CoGa2S4 (I-4)
functional: HSE06
remark: without scattering by spins
lattice thermal conductivity along a at 300 K by the Boltzmann equation in HSE06: 15.65 W/(m K)
lattice thermal conductivity along b at 300 K by the Boltzmann equation in HSE06: 15.65 W/(m K)
lattice thermal conductivity along c at 300 K by the Boltzmann equation in HSE06: 21.23 W/(m K)
mean lattice thermal conductivity with one isotope of each element at 300 K by the Boltzmann equation in HSE06: 17.80 W/(m K)
lattice thermal conductivity in its best direction at 300 K by the Boltzmann equation in HSE06: 21.23 W/(m K)

Ca5Al2Sb6 (Pbam)
functional: HSE06
lattice thermal conductivity along a at 300 K by the Boltzmann equation in HSE06: 1.17 W/(m K)
lattice thermal conductivity along b at 300 K by the Boltzmann equation in HSE06: 1.06 W/(m K)
lattice thermal conductivity along c at 300 K by the Boltzmann equation in HSE06: 2.41 W/(m K)
free path beyond which half of the heat is carried at 300 K by the Boltzmann equation in HSE06: 15.1 nm
mean lattice thermal conductivity with one isotope of each element at 300 K by the Boltzmann equation in HSE06: 1.56 W/(m K)
share of the heat-carrying phonons' scattering that is by four-phonon collisions at 300 K by the Boltzmann equation in HSE06: 8.6 %
lab value: thermal conductivity 1.5 W/(m K) (polycrystal, 305 K, less the electrons' part)

cavoite (CaV3O7)
functional: HSE06
remark: without scattering by spins
lattice thermal conductivity along a at 300 K by the Boltzmann equation in HSE06: 2.16 W/(m K)
lattice thermal conductivity along b at 300 K by the Boltzmann equation in HSE06: 6.54 W/(m K)
lattice thermal conductivity along c at 300 K by the Boltzmann equation in HSE06: 6.14 W/(m K)
mean lattice thermal conductivity with one isotope of each element at 300 K by the Boltzmann equation in HSE06: 5.01 W/(m K)
lattice thermal conductivity in its best direction at 300 K by the Boltzmann equation in HSE06: 6.54 W/(m K)

Ba2GeP2 (P2_1/c)
functional: HSE06
lattice thermal conductivity along a at 300 K by the Boltzmann equation in HSE06: 1.70 W/(m K)
lattice thermal conductivity along b at 300 K by the Boltzmann equation in HSE06: 1.77 W/(m K)
lattice thermal conductivity along c at 300 K by the Boltzmann equation in HSE06: 1.89 W/(m K)
free path beyond which half of the heat is carried at 300 K by the Boltzmann equation in HSE06: 32.3 nm
mean lattice thermal conductivity with one isotope of each element at 300 K by the Boltzmann equation in HSE06: 1.81 W/(m K)
share of the heat-carrying phonons' scattering that is by four-phonon collisions at 300 K by the Boltzmann equation in HSE06: 6.2 %

X2-yttrium oxyorthosilicate (C2/c)
functional: HSE06
lattice thermal conductivity along a at 300 K by the Boltzmann equation in HSE06: 3.92 W/(m K)
lattice thermal conductivity along b at 300 K by the Boltzmann equation in HSE06: 3.97 W/(m K)
lattice thermal conductivity along c at 300 K by the Boltzmann equation in HSE06: 3.62 W/(m K)
free path beyond which half of the heat is carried at 300 K by the Boltzmann equation in HSE06: 30.2 nm
mean lattice thermal conductivity with one isotope of each element at 300 K by the Boltzmann equation in HSE06: 3.82 W/(m K)
share of the heat-carrying phonons' scattering that is by four-phonon collisions at 300 K by the Boltzmann equation in HSE06: 6.9 %
lab value: thermal conductivity 4.4 W/(m K) (monoclinic C2/c, single crystal, 303 K, undoped), thermal conductivity 3.5 W/(m K) (polycrystal, 295 K, approximate measured value quoted from Tian 2016)

HgZnO2 (R-3m)
functional: HSE06
lattice thermal conductivity along a at 300 K by the Boltzmann equation in HSE06: 5.06 W/(m K)
lattice thermal conductivity along b at 300 K by the Boltzmann equation in HSE06: 5.06 W/(m K)
lattice thermal conductivity along c at 300 K by the Boltzmann equation in HSE06: 10.73 W/(m K)
free path beyond which half of the heat is carried at 300 K by the Boltzmann equation in HSE06: 23.2 nm
mean lattice thermal conductivity with one isotope of each element at 300 K by the Boltzmann equation in HSE06: 7.01 W/(m K)
share of the heat-carrying phonons' scattering that is by four-phonon collisions at 300 K by the Boltzmann equation in HSE06: 9.3 %

chalcopyrite lithium indium ditelluride
functional: HSE06
lattice thermal conductivity along a at 300 K by the Boltzmann equation in HSE06: 4.93 W/(m K)
lattice thermal conductivity along b at 300 K by the Boltzmann equation in HSE06: 4.93 W/(m K)
lattice thermal conductivity along c at 300 K by the Boltzmann equation in HSE06: 6.95 W/(m K)
free path beyond which half of the heat is carried at 300 K by the Boltzmann equation in HSE06: 150.2 nm
mean lattice thermal conductivity with one isotope of each element at 300 K by the Boltzmann equation in HSE06: 5.71 W/(m K)
share of the heat-carrying phonons' scattering that is by four-phonon collisions at 300 K by the Boltzmann equation in HSE06: 22.4 %

CdAlBiTe (R3m)
functional: HSE06
lattice thermal conductivity along a at 300 K by the Boltzmann equation in HSE06: 7.65 W/(m K)
lattice thermal conductivity along b at 300 K by the Boltzmann equation in HSE06: 7.65 W/(m K)
lattice thermal conductivity along c at 300 K by the Boltzmann equation in HSE06: 6.62 W/(m K)
free path beyond which half of the heat is carried at 300 K by the Boltzmann equation in HSE06: 105.3 nm
mean lattice thermal conductivity with one isotope of each element at 300 K by the Boltzmann equation in HSE06: 7.40 W/(m K)
share of the heat-carrying phonons' scattering that is by four-phonon collisions at 300 K by the Boltzmann equation in HSE06: 20.9 %